Computed values

We ran MACE-MPA-0 (machine-learned potential) on MnCu2Zn (P4/mmm) (remark: doubtful: it relaxed to a cell whose proportions differ from the given one's by over 8%) and found that its volume per atom is 13.2 Å3/atom. When Ga2STe2 (C2/m) is calculated with r2SCAN+D3(BJ), the shortest Te–X distance (X in the first shell) is 2.663 Å and the maximum first-shell bond length around tellurium is 2.693 Å. We ran MACE-MPA-0 (machine-learned potential) on SbNi2GaO6 (R3) and found that its B0 is 186 GPa. We ran OFR2 on MgMnFe2N (P4/mmm) (remark: doubtful: it includes the strain energy of another functional's geometry) and found that its enthalpy of formation is -0.15 eV/atom. We ran BEEF-vdW on HfZrPtS6 (Cm) and found that its theoretical band gap is 1.19 eV. In the lab, Kr (solid, Fm-3m) at ambient pressure shows a band gap of 11.6 eV (single crystal). When Kr (R-3m) (at 8 GPa) is calculated with r2SCAN+D4, the theoretical band gap is 8.75 eV. We ran DFT (r2SCAN) on Li6UO6 (R-3m) (+3% biaxial strain in the (0001) plane, other dimensions held) and found that its energy difference ΔE with respect to the unstrained lattice is 12.82 meV atom⁻¹ and its direction-averaged in-plane stress σip (positive for tension) is 5.642 GPa. When Ca2AsI (P3m1) is calculated with DFT (r2SCAN), the CBM effective mass is 0.76 m_0. When TiFe5Co3 (Imm2) is calculated with DFT (r2SCAN) (remark: doubtful), the enthalpy of formation is -0.18 eV/atom. We ran r2SCAN+D3(BJ) on C2As2F12N2Te4 (P21/c) (remark: without LO-TO splitting) and found that its maximum zone-center phonon frequency (no LO-TO splitting) is 2388 cm^-1. We ran RS-DDH on orthorhombic SiS2 (-4.5% biaxial strain in the (010) plane) and found that its extinction coefficient at 589 nm is 0.000. We ran PET-OMat-S (machine-learned potential) on Sc2MnPt9 (I4/mmm) (I4/mmm order with 56% unlike pairs) and found that its volume per atom is 15.7 Å3/atom. We ran hybrid DFT (HSE06) on Sc2GeO4 (Fd-3m) (at 16 GPa) and found that its theoretical min. direct gap is 3.277 eV. We ran DFT (r2SCAN) on Mn23C6 (Fm-3m) (at 1.5 GPa) (remark: doubtful) and found that its mean density of states in a window of roughly ±0.4 eV centred on EF is 0.704 states/eV per atom, its spin polarisation in the vicinity of the Fermi level is 6.07 % and its maximum local spin moment is 3.447 μ_B. When Au2ZnO4 (I4_1/a) is calculated with rev-vdW-DF2, the orientationally averaged effective hole mass (harmonic average) is 0.854 m_0. We ran AM05 on Cs2H2SSe (P-1) (remark: doubtful) and found that its orientationally averaged effective hole mass (harmonic average) is 1.136 m_0. When Pt5Al (P4/mmm) is calculated with EAM (force field), the second-order elastic constant C44 is 67.46 GPa, the ν (Hill average) is 0.384, the longitudinal acoustic velocity (polycrystalline average) is 4.087 km s⁻¹, the aggregate shear-wave velocity VS is 1.771 km s⁻¹ and the θD^el is 240.9 K. When Ga6N2P3As (P3m1) is calculated with DFT (r2SCAN), the lattice parameter a is 3.676 Å, the lattice parameter c is 18.01 Å, the ρ is 4.840 g cm⁻³, the average nearest-neighbor distance ⟨dNN⟩ is 2.177 Å, the shortest P–X distance (X in the first shell) is 2.289 Å and the maximum first-shell bond length around phosphorus is 2.352 Å. When Li2SnGeS4 (Cm) is calculated with hybrid DFT (HSE06), the CBM effective mass is 0.46 m_0. We ran DFT (r2SCAN) on Si7Ge2Sn5 (R3m) (at 3 GPa) and found that its lattice parameter a is 4.103 Å, its lattice parameter c is 70.43 Å, its ρ is 4.538 g cm⁻³, its average nearest-neighbor distance ⟨dNN⟩ is 2.447 Å, its shortest Si–X distance (X in the first shell) is 2.318 Å and its maximum first-shell bond length around silicon is 2.561 Å. We ran DFT (r2SCAN) on Al4AsSb3 (R3m) and found that its theoretical min. direct gap is 0.802 eV. When Ti2FePdAs2 (I-42d) (at 2.5 GPa) is calculated with DFT (r2SCAN), the theoretical band gap is 0.99 eV. When Mn2Zr2CSn2 (I4/mmm) is calculated with DFT (PBEsol), the mean density of states in a window of roughly ±0.2 eV centred on EF is 0.611 states/eV per atom, the spin polarisation in the vicinity of the Fermi level is 8.94 %, the maximum local spin moment is 2.702 μ_B, the Ku is 0.550 MJ/m³ and the orbital magnetic moment of the most magnetic element is 0.040 μ_B. Measurements on unstrained Ca2GeO4 (Pnma) find a volume of 14.46 Å³/atom (295 K, diffraction). When K2NiF4-type Ca2GeO4 (I4/mmm) (-1.5% biaxial strain in the (001) plane) is calculated with DFT (r2SCAN), the volume per atom is 11.5 Å3/atom.